DFT results

Calculations on neutral antisite Nb on the Ru sublattice (Nb(Ru)) in Heusler AlNbRu2 (32 atoms per supercell) with DFT (LDA) yield a DOS within ~0.4 eV of EF of 0.362 states/eV per atom.
Calculations on the GeO4Sn (100) surface (space group No. 65) (d_slab = 12.9 Å) with HSE06@PBE yield a calculated VBM–CBM gap of 2.4 eV.
With r²SCAN+D3(BJ), we obtain for As substituting for S (site 3 of 3) in Ga8Se5S3 (space group P3m1) (1 in 9) a cell length a of 3.710 Å, a unit-cell edge length c of 31.45 Å, an average bond length at the dopant site (3 nearest neighbors) of 2.401 Å and a relative change in volume per atom of -0.014 %.
Calculations on the rock-salt BaS (110) surface (d_slab = 9.1 Å) with PBEsol+D3(BJ) yield a surface energy of 0.9 J m-2.
With HSE06@PBE, we obtain for a (001) film of F2Zn (thickness t ≈ 8 Å) a calculated VBM–CBM gap of 6.0 eV.
With TPSS, we obtain for the m-HfO2 (010) surface (d_slab = 10.3 Å) a valence band maximum below the vacuum level of 3.5 eV.
With DFT-PBEsol, we obtain for a sheet of Sn3S2TeSe3 an avg. NN distance rNN of 2.660 Å, a height difference Δz between the highest and lowest atoms of 3.428 Å, a cell length a of 6.573 Å, a b of 11.38 Å, an average nearest-neighbor distance around Se (CN = 3) of 2.704 Å and an average nearest-neighbor distance around Te (CN = 3) of 2.884 Å.
Calculations on Pt3Sn (space group No. 166) with DFT-PBEsol yield a V/N of 16 Å^3/atom. As measured, Pt3Sn (Pm-3m) has a volume of 16.00 Å³/atom (diffraction).
With DFT-PBE, we obtain for the CaFH (110) surface (space group No. 216) (d_slab = 5.7 Å) (remark: doubtful: it includes the strain energy of another functional's geometry) a surface energy of 0.6 J m-2.
With DFT (LDA), we obtain for Zr replacing Hf (Zr(Hf)) in C2HfNb (space group No. 47) (+0.8% biaxial strain in the (100) plane (cubic {110}), 1 in 8 substituted) (remark: doubtful: it includes the strain energy of another functional's geometry) a substitutional energy of 0.2 eV.
Calculations on a neutral Se-site vacancy (V(Se)) (site 1 of 3) in a sheet of Mo4SSe7 (36 atoms per supercell) with DFT-PBEsol yield a calculated maximum bandgap in the neighbourhood of the Fermi energy of 1.090 eV and a calculated energy separation between the highest filled and lowest empty states of 1.090 eV.
Calculations on the Al3Zn (111) surface (space group No. 221) (d_slab = 7.0 Å) with DFT-PBEsol (remark: doubtful) yield a DOS within ~0.2 eV of EF of 0.432 states/eV per atom.
With WC, we obtain for a sheet of GeSb2Te4 (space group R3m) (1 layer) a calculated VBM–CBM gap of 0.3 eV.
With DFT (r2SCAN), we obtain for a neutral N-site vacancy (V(N)) (next to 3 Ti and 3 W) in N3TaTiW (space group No. 156) (24 atoms per supercell) a mean outward relaxation of the nearest neighbours around the defect of 0.018 Å and a maximum host-atom displacement of 0.045 Å.
Calculations on a sheet of SnGeS4 (space group I41/a) (1 layer) with PBE+D3(BJ) yield an energy of cleavage of 0.3 J m-2.
Calculations on As replacing Ge (As(Ge)) in C3GeSi4 (space group No. 38) (1 out of 4) with DFT-PBEsol yield a DOS within ~0.4 eV of EF of 0.108 states/eV per atom.